Hf2TiZn3 (P4/mmm) / r2SCAN / real relative permittivity (n² − k²) at 633 nm 0.40 / absorptive part ε2 of the complex permittivity for 633 nm light 26
Sb2OSe2 (Cmc21) / r2SCAN shifted to the HSE06 gap / static refractive index n(0) 3.84 / electronic dielectric constant 14.7 / real refractive index (589 nm) 4.69 / Δn (long-wavelength limit) 0.486 / birefringence at 589 nm 0.540 / optical absorption edge at 1 μm⁻¹ (direct transitions only) 1.13 eV
PtPdTi2 (Cmmm) / r2SCAN / absolute value of the nuclear quadrupole coupling constant of palladium 18.5 MHz / highest nuclear quadrupole resonance frequency of palladium 5.51 MHz
Nd3AgSiS7 (P63) / r2SCAN / elastic modulus c11 118 GPa / elastic modulus c12 40.6 GPa / elastic modulus c13 50.6 GPa / elastic modulus c33 125 GPa / elastic modulus c44 35.6 GPa
W2AlCoO8 (P-1) / r2SCAN+U / magnetic moment 0.0 μB per atom
Cr3W4 (P6/mmm) / r2SCAN / ε2^inter(3 eV) 27 / ε2^inter(5 eV) 14
Sr6CaZrB6O18 (R-3) / r2SCAN / zirconium 4d occupation number per atom 1.8 / normalized first moment of the occupied Zr 4d projected density of states about the VBM -4.01 eV / boron 2p occupation number per atom 1.0 / normalized first moment of the occupied B 2p projected density of states about the VBM -3.99 eV / oxygen 2p occupation number per atom 5.1 / normalized first moment of the occupied O 2p projected density of states about the VBM -2.33 eV
Ba2Mg12Al5 (R-3m) / r2SCAN / average QTAIM charge of Ba 1.01 e / average QTAIM charge of Mg 1.02 e / average QTAIM charge of Al -2.86 e
C8H10F2N6O3 (P-1) / r2SCAN+rVV10 / electron effective mass m* along a direction tilted 7° from the reciprocal axis a* 1.2 m_e / me* at 4° from b 4.5 m_e / electron effective mass along a direction 4° from the reciprocal axis c* 31 m_e
Cu2CaS2 (I41/amd) / r2SCAN / calculated minimum direct energy gap 1.84 eV
AuPtPdFe (P4mm) / r2SCAN / real relative permittivity (n² − k²) at 633 nm -6.5 / absorptive part ε2 of the complex permittivity for 633 nm light 25
Pa3LiRb4Te8 (R-3m) / r2SCAN+rVV10 / saturation magnetization 0.078 T / spin polarization at the Fermi level 100 %
RbCaMnCl5 (C2/c) / r2SCAN+U+rVV10 / volume per atom 30 Å^3/atom
Au4Mg7Ca3 (C2/m) / r2SCAN / ε2^inter(0.5 eV) 119 / ε2^inter(0.75 eV) 76 / ε2^inter(1 eV) 46 / ε2^inter(1.25 eV) 28 / ε2^inter(1.5 eV) 18 / ε2^inter(2 eV) 10
NiSc2Si2 (P4/mbm) / r2SCAN / scandium 3d occupation number per atom 2.0 / Sc 3d-band center vs. EF (occupied states) -1.88 eV / nickel 3d occupation number per atom 8.8 / Ni 3d-band center vs. EF (occupied states) -2.22 eV / silicon 3p occupation number per atom 3.1 / Si 3p-band center vs. EF (occupied states) -3.29 eV
W2CrCuO8 (C2/c) / r2SCAN+U / m* of holes at 8° from the a-axis 3.6 m_e / valence-band hole effective mass at an angle of 8° to the reciprocal axis c* 6.4 m_e / mh* along b 9.9 m_e
CuNi2Ca6 (Immm) / r2SCAN / enthalpy of formation 0.0 eV/atom
MgPt2Ga2 (Pmmn) / r2SCAN / elastic modulus c11 177 GPa / elastic modulus c12 96.8 GPa / elastic modulus c13 139 GPa / elastic modulus c22 189 GPa / elastic modulus c23 98.5 GPa / elastic modulus c33 171 GPa
Yb5Ge4 (Pnma) / r2SCAN / volume per atom 24 Å^3/atom; vs observed: volume = 23.88 Å³/atom (diffraction)
TlVSe2O8 (C2/m) / HSE06 / calculated minimum direct energy gap 3.17 eV / bandgap calculated with spin–orbit coupling (SOC) 3.14 eV
Al2Zn2Cu5 (C2/m) / r2SCAN / incompressibility 138 GPa
C22H40N14S4 (P-1) / r2SCAN+rVV10 / first-neighbor distance r(H–N) 1.01 Å / first-neighbor distance r(C–H) 1.09 Å / first-neighbor distance r(C–N) 1.33 Å / first-neighbor distance r(C–S) 1.71 Å
EuCoSiN (P4/nmm) / r2SCAN / orbital-resolved DOS at EF for Eu 5d (eV⁻¹ per Eu atom) 0.18 / orbital-resolved DOS at EF for Eu 4f (eV⁻¹ per Eu atom) 1.61 / orbital-resolved DOS at EF for Co 3d (eV⁻¹ per Co atom) 0.66 / orbital-resolved DOS at EF for Si 3p (eV⁻¹ per Si atom) 0.11 / orbital-resolved DOS at EF for N 2p (eV⁻¹ per N atom) 0.16
SrMo2O16P4 (P21/c) / HSE06 / calculated band gap 3.2 eV